Calculated properties

| formula | symmetry | case | method | result | expt. |
|---|---|---|---|---|---|
| Ba2AgScO4 | P4/mmm | (101) surface | DFT-r2SCAN | surface energy 0.85 J/m² | - |
| orthorhombic ScNiSn | Pnma, no. 62 | - | DFT-r2SCAN | calculated band gap Eg 0.00 eV | - |
| tetragonal Ca3SnSe4 | P4/mmm, no. 123 | - | G0W0@r²SCAN (with r²SCAN's spin-orbit coupling added) | calculated minimum direct band gap (G0W0+SOC) 0.88 eV; calculated energy of the minimum direct gap above Eg in G₀W₀ with SO coupling 0.00 eV | - |
| orthorhombic GaGeAs | Imm2, no. 44 | - | r²SCAN+rVV10 | magnetic moment 0.00 μB per atom | - |
| monoclinic In2AlPS3 | Cm, no. 8 | - | r²SCAN+rVV10 | G-modulus 20 GPa; elastic modulus 51 GPa | - |
| SrMg4Ge3 | P4/mmm | - | DFT-r2SCAN | D_calc 3.70 g/cc; ΔE vs. competing phases 0 meV atom⁻¹; crystal binding energy relative to isolated atoms 3.00 eV per atom; total density of states (TDOS) at EF 0.10 per eV per atom | - |
| hexagonal Nb4AlC2 | P63/mmc, no. 194 | - | DFT-r2SCAN | D_calc 6.94 g/cc; ΔE vs. competing phases 59 meV atom⁻¹; crystal binding energy relative to isolated atoms 6.90 eV per atom; total density of states (TDOS) at EF 0.57 per eV per atom | - |
| monoclinic BeSiAsP | Cc, no. 9 | - | DFT-HSE06 | calculated band gap Eg 1.71 eV | - |
| orthorhombic NiCrO4 | Cmcm, no. 63 | - | PBEsol+DMFT at 600 K, paramagnetic | DMFT local moment μ_loc (instantaneous) 1.851 μ_B; long-time local moment from DMFT 1.77 μ_B; PM-state E_gap (DMFT) 1.8 eV | - |
| monoclinic LiCaMgSiN3 | C2/m, no. 12 | - | DFT-HSE06 | calculated minimum direct band gap 4.63 eV | - |
| cubic KVN2 | Fd-3m, no. 227 | - | DFT-r2SCAN | cell volume per atom 17.3 Å3/atom | - |
| monoclinic C6O2F4 | P21/c, no. 14 | (2 0 -1)-oriented surface | r²SCAN+rVV10 | surface energy 0.13 J/m² | - |
| shandite-type Ni3Sn2S2 | R-3m, no. 166 | - | PBEsol+DMFT at 600 K with a fixed double counting, paramagnetic | PM-state E_gap (DMFT) 0.0 eV; DMFT mass enhancement 1.30; γ per formula unit (DMFT) 8.3 mJ/(mol K²); largest DMFT instantaneous local moment m_inst along the spin quantisation axis 0.98 μ_B; largest long-time local moment (z component, paramagnetic DMFT) 0.10 μ_B | band gap = 0 eV (metallic, no gap) |
| rhombohedral Mg2MnWO6 | R3, no. 146 | transition: Néel | HSE06 fit to orders | Néel temperature in the mean-field approximation from a fit to HSE06 energies of magnetic configurations 14 K; Curie–Weiss temperature ΘCW from a spin-model fit to HSE06 energies of magnetic orders -29 K; spin-wave bandwidth (HSE06, total-energy mapping) 2 meV; HSE06 magnon velocity vm by the energy-mapping method 1.6 km s⁻¹ | - |
| tetragonal LiAu4F5 | I4, no. 79 | - | r²SCAN+rVV10 | ΔEf -1.04 eV per atom | - |
| tetragonal GdFe2B2 | I4/mmm, no. 139 | - | DFT-r2SCAN | cell volume per atom 12.3 Å3/atom | - |